Calculated properties

## Sc2Rh5AlB2 (P4/mbm), neutral Rh-on-Al antisite defect (Rh_Al), vs. pure elements, 40 atoms/cell
SG4 results
remark: doubtful: it includes the strain energy of another functional's geometry
defect formation energy: 3.12 eV

## PtAuAg2 (R-3m), (11-20) surface, 8.4 Å film
optB88-vdW results
remark: doubtful
DOS within ~0.2 eV of EF: 0.598 states/eV per atom

## Co2Al3Si (Fd-3m), substitutional Fe on the Co site (Fe_Co), 1-in-8 replacement
BEEF-vdW results
DOS within ~0.4 eV of EF: 0.348 states/eV per atom

## Ti3Mo (Fm-3m)
revTPSS results
calculated electronic band gap: 0.00 eV

## Bi3SbSe3 (P21/m), substitutional Ge on the Bi site (Ge_Bi) (next to 1 Sb and 5 Se), 1-in-12 replacement
MACE-MPA-0 (machine-learned potential) results
ΔE_sub: 0.46 eV

## lead sulfide (P63/mmc), (11-20) surface plane, thickness t = 8.1 Å
vdW-DF-cx results
conduction band minimum below the vacuum level: 3.67 eV
experimental value: PbS (Fm-3m): electron affinity 4.6 eV (300 K)

## TiSnS4 (P2221), neutral Ti vacancy (V_Ti), vs. pure elements, 24 atoms/cell
HSE06 results
remark: doubtful: it includes the strain energy of another functional's geometry
defect formation energy: 6.05 eV

## magnesium orthosilicate (P-3m1), substitutional Pd on the Mg site (Pd_Mg) (site 1 of 2), 1-in-8 replacement
r2SCAN+SOC results
total spin moment per cell: 1.991 μ_B
maximum site-projected spin moment: 1.495 μ_B
maximum absolute local orbital moment: 0.215 μ_B

## rhombohedral bismuth ferrite (R3c), substitutional Na on the Fe site (Na_Fe), 1-in-8 replacement
HSE06 results
remark: doubtful: it includes the strain energy of another functional's geometry
ΔE_sub: 4.23 eV

## CePd2Al7In (Cm)
rVV10 results
net magnetization: 0.08 Bohr magnetons per atom

## CoAl (P213)
HSE06 results
calculated electronic band gap: 0.46 eV
experimental value: CoAl (Pm-3m): band gap 0 eV (metallic, no gap)

## TaRh5Ga4 (P4/mmm), (110) surface plane, thickness t = 6.2 Å
r2SCAN results
⟨dNN⟩: 2.563 Å
slab thickness between the outermost nuclei: 4.538 Å
minimum interatomic distance: 2.513 Å

## zinc telluride (P-3m1), neutral Te vacancy (V_Te), 36-atom cell, Zn-rich growth conditions
r2SCAN+D3(BJ) results
defect formation energy: 1.68 eV

## MoWRh4 (P-1)
PBEsol results
DOS within ~0.4 eV of EF: 0.744 states/eV per atom
isotropic shear modulus μ (Hill approximation): 159.9 GPa
modulus of elasticity (Hill average): 409.4 GPa
highest zone-center phonon frequency of the computed cell: 268.0 cm^-1
MoRh2–WRh2 mixing energy (Cmcm endmembers as reference): -0.471 meV per atom
Poisson's ratio (Hill): 0.280

## CdAs2 (Pna21)
r2SCAN results
cell parameter a: 10.36 Å
unit-cell edge length b: 5.703 Å
lattice parameter c: 5.578 Å

## monoclinic Cu2SiS3 (Cc), substitutional vanadium on the Si site, doped with 25% vanadium
HSE06 results
calculated largest energy gap near the Fermi level: 0.855 eV
calculated gap between the highest occupied and lowest unoccupied levels: 0.855 eV
total spin moment per cell: 1 μ_B
maximum site-projected spin moment: 1.186 μ_B
experimental value: undoped Cu2SiS3 (Cc): band gap 2.56 eV (powder)

## Pt6AgIn (P4/mmm), neutral Pt-on-In antisite, 32-atom cell
r2SCAN results
average outward breathing displacement of the defect's nearest neighbours: -0.021 Å
max. displacement of host atoms: 0.022 Å

## CaAuSb, (10-10) thin film, thickness ≈ 8 Å, Ag substituted for the outermost Au
r2SCAN results
conduction band minimum below the vacuum level: 3.95 eV

## Hf2CuGe (P21/m), (010) surface plane, thickness t = 5.6 Å
HSE06 results
WF: 3.80 eV

## Nb2FeGa3 (P63/mmc), (10-10) surface plane, thickness t = 8.7 Å
HSE06 results
remark: doubtful
net magnetization: 0.36 Bohr magnetons per atom

## CrPt4 (C2/m), neutral Cr vacancy (V_Cr), 30-atom cell, Cr-rich growth conditions
PBEsol results
defect formation energy: 2.09 eV

## Hf2PtSe3Te3, neutral Te vacancy (site 1 of 3) in a sheet, 27-atom cell, from the pure elements
HSE06 results
remark: doubtful: it includes the strain energy of another functional's geometry
defect formation energy: 0.99 eV

## Ca3AsClBr2 (P4/mmm), substitutional Ge on the As site (Ge_As), 1-in-4 replacement
PBEsol results
remark: doubtful: the moment doesn't fit the electron count, so bands are partly filled on this k-mesh
total spin moment per cell: 0.778 μ_B
maximum site-projected spin moment: 0.282 μ_B

## La2RhSe (R-3m), substitutional Cl on the Se site (Cl_Se), 1-in-7 replacement
PBEsol results
ΔE_sub: -0.07 eV

## SrPt2In3 (Cmcm)
SG4 results
calculated electronic band gap: 0.00 eV

## Hf4ZrSnN8 (Amm2)
HSE06 results
calculated electronic band gap: 0.98 eV

## TaCo2Al (Fm-3m), Li substituting for Al, 1 in 8
r2SCAN results
DOS within ~0.4 eV of EF: 0.273 states/eV per atom
DOS spin polarization near EF: 92.95 %
total spin moment per cell: 14 μ_B
maximum site-projected spin moment: 1.091 μ_B

## half-Heusler TiPtGe (F-43m)
B1WC results
calculated largest energy gap near the Fermi level: 1.787 eV
calculated gap between the highest occupied and lowest unoccupied levels: 1.787 eV

## CoNi5 (P4/mmm), (110) surface plane, thickness t = 3.5 Å
HSE06 results
remark: doubtful: it includes the strain energy of another functional's geometry
surface energy σ: 1.58 J m⁻²

## SrAgCrTe3 (P21/m), (010) surface plane, thickness t = 8.4 Å
HSE06 results
maximum site-projected spin moment: 3.558 μ_B

## L12 TaCo3 (Pm-3m)
PBEsol+DMFT results
calculated electronic band gap: 0.00 eV

## Mg2CdZn2Se5 (Imm2)
r2SCAN results
volume: 25.3 Å^3/atom